DFT results

According to GGA-PBEsol, Pd (Fm-3m) has a near-Fermi-level density of states (DOS, window half-width ≈ 0.2 eV) of 2.114 states/eV per atom, an average Fermi velocity of 2.984 10⁵ m/s, a modulus of rigidity (Hill average) of 53.19 GPa, a Young's modulus (Voigt–Reuss–Hill average) of 146.9 GPa, a second-order elastic constant C11 of 248.0 GPa and a second-order elastic constant C12 of 185.2 GPa. As measured, it has a shear modulus of 43.6 GPa (fcc, 298 K, annealed), a Young's modulus of 112 GPa (fcc, 298 K), a C11 of 234.1 GPa and a C12 of 176 GPa (cubic, single crystal, 298 K, adiabatic).

At the MACE-MPA-0+D3(BJ) (machine-learned potential) level, β-HfNBr (remark: without LO-TO splitting) shows an ω_max(Γ) of 595 cm^-1.

At the GGA-PBE level, TiAs (#225) ((001)-plane biaxial strain: -4.5%) shows a crystallographic density Dx of 6.319 g/cm^3, an average nearest-neighbor distance of 2.478 Å, a shortest bond length from As to its first coordination sphere of 2.478 Å, a maximum first-shell bond length around arsenic of 2.628 Å and an εzz (z normal to the (001) plane) of 1.268 %.

At the SevenNet-l3i5 (machine-learned potential) level, ordered Sc0.5In0.5N (#166) shows a modulus of rigidity (Hill average) of 94.89 GPa, a Young's modulus (Voigt–Reuss–Hill average) of 242.1 GPa, a second-order elastic constant C11 of 321.5 GPa, a second-order elastic constant C12 of 117.9 GPa, a second-order elastic constant C13 of 107.6 GPa and a second-order elastic constant C33 of 310.6 GPa.

According to GGA-PBE, HfTi2O6 (#21) (remark: without LO-TO splitting) has an ω_max(Γ) of 955 cm^-1.

At the GGA-PBEsol level, Al3AsSb2 (#156) shows a modulus of rigidity (Hill average) of 30.40 GPa, a Young's modulus (Voigt–Reuss–Hill average) of 77.68 GPa, a second-order elastic constant C11 of 102.0 GPa, a second-order elastic constant C12 of 39.61 GPa and a second-order elastic constant C13 of 29.89 GPa.

According to r²SCAN, theta-Ni2Si (#194) (under 6 GPa) has a near-Fermi-level density of states (DOS, window half-width ≈ 0.2 eV) of 0.522 states/eV per atom.

According to PW91, K2Sn2AsSb (#156) (+2% axial strain in the [1-100] direction) (remark: doubtful: the gap is so narrow that the bands may be inverted) has a me* of 0.24 mₑ.

According to PET-OMat-S (machine-learned potential), CdZn2S3 (P3m1) (-1.6% biaxial strain in the (0001) plane) has a volume of 21.6 Å³/atom.

According to r²SCAN, WCrSi4 (#65) ((001)-plane biaxial strain: +1.6%) has a near-Fermi-level density of states (DOS, window half-width ≈ 0.2 eV) of 0.078 states/eV per atom.

At the HSE06@PBE level, ordered ZnS0.5Se0.5 (#156) ((11-20)-plane biaxial strain: +3%) shows a calculated energy band gap of 2.06 eV.

At the GGA-PBE level, BaCaV2O6 (#123) (using the SrCaV2O6 cell parameters) shows a calculated energy band gap of 0.00 eV.

At the GGA-PBE level, a two-dimensional structure of SnCuO2 (in-plane uniaxial ε = +3%, ⊥ shortest lattice translation) shows an electron work function of 5.19 eV.

At the RPBE level, NaSbF4 (#166) (remark: doubtful) shows a me* of 1.38 mₑ.

According to PET-OMat-S (machine-learned potential), ordered W0.5Mo0.5O3 (#85) has a lowest q = 0 optical phonon frequency ν_opt (minus sign if imaginary) of -90.38 cm^-1.

According to AM05, MgSiAs2 (#33) has a directional harmonic mean hole mass ⟨1/mh*⟩⁻¹ of 0.303 mₑ.

At the WC level, TiNbO4 (#119) (+0.8% axial strain in the [110] direction) shows a near-Fermi-level density of states (DOS, window half-width ≈ 0.2 eV) of 0.636 states/eV per atom, a spin polarisation near the Fermi level of 43.12 %, a max. atomic spin moment ms of 0.332 μ_B, an E(ε) − E(0) of 0.476 meV/atom and a uniaxial normal stress (compression negative) of 1.046 GPa.

According to LDA, WVC2 (#25) has a near-Fermi-level density of states (DOS, window half-width ≈ 0.2 eV) of 0.704 states/eV per atom and an average Fermi velocity of 3.115 10⁵ m/s.

According to GFN1-xTB (tight binding), 2H-WSSe (#186) has a calculated direct band gap of 2.082 eV. As measured, WSSe (alloy, P63/mmc) has an optical gap of 1.77 eV (1 layer, micro-photoluminescence peak).

According to GGA-PBE, D022 VAl3 has an enthalpy of formation of -0.31 eV atom⁻¹. Experimentally, it has a formation enthalpy of -111 kJ/mol (at 298 K, by calorimetry).

At the LDA level, BaSrTi2O6 (#225) shows a volume of 11.9 Å³/atom.

At the GGA-PBEsol level, HfSnSi2O8 (#119) ((110)-plane biaxial strain: +2%) shows a lattice constant a of 6.531 Å, a lattice constant c of 6.125 Å, a crystallographic density Dx of 6.125 g/cm^3, an average nearest-neighbor distance of 1.718 Å, a shortest bond length from Hf to its first coordination sphere of 2.093 Å and a maximum first-shell bond length around hafnium of 2.273 Å.

At the Stillinger-Weber (force field) level, Hg7S4Se3 (#160) shows a second-order elastic constant C44 of 19.49 GPa, a Poisson's ratio νH in the Hill approximation of 0.341, a speed of sound (longitudinal, polycrystalline) of 3.354 km s⁻¹, a S-wave velocity of the polycrystalline material of 1.649 km s⁻¹ and an elastic-constant Debye temperature TD of 185.2 K.

According to GGA-PBE, Ni (#225) has a near-Fermi-level density of states (DOS, window half-width ≈ 0.2 eV) of 1.679 states/eV per atom, an average Fermi velocity of 2.870 10⁵ m/s, a spin polarisation near the Fermi level of -79.75 % and a max. atomic spin moment ms of 0.635 μ_B. In experiments on it, the ordered moment is 0.6 μB (fcc, for Ni, 0 K, neutron diffraction).